Calculated properties

DFT (r2SCAN) gives CsRbS [F-43m] an atomic volume of 42 Å³/atom. DFT (r2SCAN) predicts that Ac<sub>5</sub>Ge<sub>3</sub> [P6<sub>3</sub>/mcm] has an atomic volume of 35 Å³/atom. DFT (r2SCAN) predicts that Bi<sub>2</sub>ZnSr [I4/mmm] has an atomic volume of 30 Å³/atom. BEEF-vdW predicts that CdYb [Pm-3m] has an atomic volume of 28 Å³/atom. DFT (r2SCAN) predicts that LiCuAl5 [P4/mmm] has an atomic volume of 16 Å³/atom. DFT (r2SCAN) predicts that Sn<sub>2</sub>CaS<sub>3</sub> [P-3m1] has an atomic volume of 24 Å³/atom. DFT (PBEsol) predicts that ZnIr<sub>3</sub>Mg<sub>2</sub> [P6<sub>3</sub>/mmc] has an atomic volume of 16 Å³/atom. DFT (PBEsol) gives Pt<sub>2</sub>K [Pmma] an atomic volume of 23 Å³/atom. DFT (r2SCAN) predicts that Ag<sub>2</sub>Sr<sub>3</sub>O<sub>4</sub>Cl<sub>2</sub> [I4/mmm] has an atomic volume of 18 Å³/atom. DFT (r2SCAN) predicts that ZnRb<sub>4</sub>O<sub>3</sub> [P6<sub>3</sub>/mmc] has an atomic volume of 27 Å³/atom. DFT (r2SCAN) predicts that Ti<sub>2</sub>DyNaO<sub>6</sub> [R3] has an atomic volume of 11 Å³/atom. r2SCAN+rVV10 gives CdSnS3 [R-3] an atomic volume of 22 Å³/atom. DFT (r2SCAN) gives CuY<sub>2</sub>KO<sub>4</sub> [P-3m1] an atomic volume of 16 Å³/atom. DFT (r2SCAN) predicts that InCsO<sub>2</sub> [R-3m] has an atomic volume of 17 Å³/atom. DFT (r2SCAN) predicts that RbSbF6 [R-3] has an atomic volume of 16 Å³/atom. DFT (r2SCAN) gives SnSc<sub>2</sub>B<sub>2</sub> [R-3m] an atomic volume of 15 Å³/atom. r2SCAN+rVV10 predicts that Pt<sub>5</sub>Pr<sub>4</sub>Ba [Cmcm] has an atomic volume of 25 Å³/atom. DFT (r2SCAN) predicts that AuMgLi<sub>2</sub> [F-43m] has an atomic volume of 16 Å³/atom. When FeO (R-3m) is measured, the volume is 10.04 Å³/atom (12 K, diffraction). DFT (r2SCAN) gives FeO [P4/nmm] an atomic volume of 10 Å³/atom. Measurements on BaCO3 (Pnma) find a volume of 15.23 Å³/atom (diffraction). DFT (r2SCAN) gives BaCO3 [R32] an atomic volume of 17 Å³/atom. DFT (r2SCAN) gives Au<sub>4</sub>SrNa [F-43m] an atomic volume of 21 Å³/atom. DFT (r2SCAN) gives VCoP2 [P63/mmc] an atomic volume of 13 Å³/atom. DFT (r2SCAN) predicts that AuLu<sub>2</sub>N<sub>2</sub> [I4/mmm] has an atomic volume of 14 Å³/atom. DFT (r2SCAN) predicts that LaNi4Ga [P-6m2] has an atomic volume of 15 Å³/atom. DFT (r2SCAN) predicts that Al<sub>3</sub>BeMg<sub>3</sub>Si<sub>2</sub> [P-62m] has an atomic volume of 17 Å³/atom. vdW-DF3-opt2 predicts that AgLi<sub>4</sub>H<sub>3</sub> [P3m1] has an atomic volume of 10 Å³/atom. In the lab, CaC2 (P-1) shows a volume of 16.32 Å³/atom (diffraction). r2SCAN+rVV10 gives CaC<sub>2</sub> [Immm] an atomic volume of 10 Å³/atom. DFT (r2SCAN) predicts that HoCuAsF [P4/nmm] has an atomic volume of 15 Å³/atom. DFT (r2SCAN) predicts that Ga<sub>5</sub>IrTh<sub>3</sub> [P-62m] has an atomic volume of 22 Å³/atom. DFT (r2SCAN) predicts that LiGe<sub>2</sub>N<sub>3</sub> [Cmc2<sub>1</sub>] has an atomic volume of 11 Å³/atom. DFT (r2SCAN) predicts that Si4O5(PO4)2 [P-1] has an atomic volume of 14 Å³/atom. DFT (r2SCAN) predicts that TaZrTe<sub>6</sub> [P-1] has an atomic volume of 29 Å³/atom.